Simulation summary

orthorhombic Ga1 In2 N3 (Imm2, #44) | DFT-PBEsol (remark: without LO-TO splitting) | highest-frequency Γ mode without LO–TO splitting: 614 1/cm
rhombohedral O3 Pb1 Ti1 (R3m, #160) | DFT-PBE (remark: without LO-TO splitting) | highest-frequency Γ mode without LO–TO splitting: 568 1/cm [experiment: O3 Pb1 Ti1 (tetragonal perovskite, P4mm): highest zone-centre phonon = 626.8 cm⁻¹ (ceramic, 300 K, unpolarised Raman)]
LiPdGa2 (Fm-3m) | DFT-PBEsol (remark: without LO-TO splitting) | highest-frequency Γ mode without LO–TO splitting: 374 1/cm
cubic C3 Ge5 (P-43m, #215) | GFN1-xTB (tight binding) (remark: without LO-TO splitting) | highest-frequency Γ mode without LO–TO splitting: 509 1/cm
S2 Zr1, 2D slab, +2% in-plane biaxial strain | DFT-PBEsol (remark: without LO-TO splitting) | highest-frequency Γ mode without LO–TO splitting: 327 1/cm
rhombohedral Cu2 S1 (R-3m, #166) | DFT-PBEsol (remark: without LO-TO splitting) | highest-frequency Γ mode without LO–TO splitting: 398 1/cm
cubic Ge1 Ta1 (F-43m, #216) | PET-OMat-S (machine-learned potential) (remark: without LO-TO splitting) | highest-frequency Γ mode without LO–TO splitting: 232 1/cm
orthorhombic Ca1 O6 Sr2 W1 (Pmmn, #59) | MACE-MPA-0 (machine-learned potential) (remark: without LO-TO splitting) | highest-frequency Γ mode without LO–TO splitting: 819 1/cm [experiment: Ca1 O6 Sr2 W1 (P21/c): highest zone-centre phonon = 818 cm⁻¹ (powder, Raman)]
trigonal Ge2 Si1 Sn1 (P3m1, #156), -2.4% uniaxial deformation along [11-20] | PET-MAD-S 1.6+D3(BJ) (machine-learned potential) (remark: without LO-TO splitting) | highest-frequency Γ mode without LO–TO splitting: 393 1/cm
cubic Hg1 Te1 (F-43m, #216) | PBE+D3 (remark: without LO-TO splitting) | highest-frequency Γ mode without LO–TO splitting: 110 1/cm [experiment: Hg1 Te1 (zinc blende, F-43m): highest zone-centre phonon = 116 cm⁻¹ (film, 1.5 K, resonant Raman scattering)]
Te2 W1, 2D slab | PET-MAD-S 1.6 (machine-learned potential) (remark: without LO-TO splitting) | highest-frequency Γ mode without LO–TO splitting: 238 1/cm
B2 GdCd, cell parameters taken from CaCd | DFT-PBEsol (remark: without LO-TO splitting) | highest-frequency Γ mode without LO–TO splitting: 102 1/cm
B1 BaO | DFT-PBE (remark: doubtful; without LO-TO splitting) | highest-frequency Γ mode without LO–TO splitting: 73 1/cm [experiment: highest zone-centre phonon = 146 cm⁻¹ (infrared TO mode)]
half-Heusler NbRuSb (F-43m, #216) | MACE-MPA-0 (machine-learned potential) (remark: without LO-TO splitting) | highest-frequency Γ mode without LO–TO splitting: 230 1/cm
I2 Sn1, 2D slab, cell parameters taken from PbI2 | PET-OMat-S (machine-learned potential) (remark: without LO-TO splitting) | highest-frequency Γ mode without LO–TO splitting: 131 1/cm
orthorhombic In1 Li1 Se2 (Pna2_1, #33), biaxial ε∥ = -1%, (010) plane | DFT-PBEsol (remark: without LO-TO splitting) | highest-frequency Γ mode without LO–TO splitting: 358 1/cm